Computed values

crystal  space group  theory  remark  computed bandgap energy [eV]  experiment
F3Sb  No. 40  HSE  -  5.82  optical gap 4.3 eV (UV-vis-NIR absorption edge)
PbSc2Te4 (lead scandium telluride)  No. 12  HSE  -  0.77  -
ZnTaO3 (zinc tantalum oxide)  No. 2  r²SCAN+rVV10  -  2.06  -
wolframite NiO4W  -  r²SCAN+U  -  3.15  band gap 3.0 eV (monoclinic wolframite, powder, 300 K, optical absorption)
O6Si2Sn  No. 15  HSE  -  5.26  -
Ni2Bi3  R-3c  r²SCAN  -  0.00  -
GaSnO3 (gallium tin oxide)  No. 162  evGW0  -  3.67  -
BeCdSi2As4  I-4  r²SCAN  -  1.44  -
SrPb2SnTe4 (strontium lead tin telluride)  No. 166  r²SCAN+rVV10  -  1.01  -
BPSi2  No. 122  an optimally tuned hybrid  -  0.97  -
Cu2S2Se2SiZn  No. 7  HSE  -  2.59  -
SnW2O8  C2/c  HSE  -  4.01  -
Na2Pd4Ga3 intermetallic  No. 64  r²SCAN  -  0.00  -
Ca2CuCoN2 (calcium copper cobalt nitride)  No. 47  r²SCAN  -  0.45  -
rock salt PbPo  -  HSE  -  0.68  -
CF2Pr2  No. 164  HSE  4f levels left out  1.53  -
Ba3Bi2O6  I4/mmm  HSE  -  1.05  -
B2S4Sr  No. 14  r²SCAN  -  3.14  -
alpha-LiAlO2  R-3m  r²SCANh  -  8.50  -
Ac2SnTe (actinium tin telluride)  No. 141  HSE  -  0.00  -
AlDyO3 perovskite  -  HSE  4f levels left out  7.47  -
BiCuP2Te6  No. 148  HSE06 with spin-orbit coupling  -  0.93  -
Sr4InO5 (strontium indium oxide)  No. 79  r²SCAN+rVV10  -  0.00  -
MnSc4S7 (manganese scandium sulfide)  No. 8  r²SCAN  -  0.81  -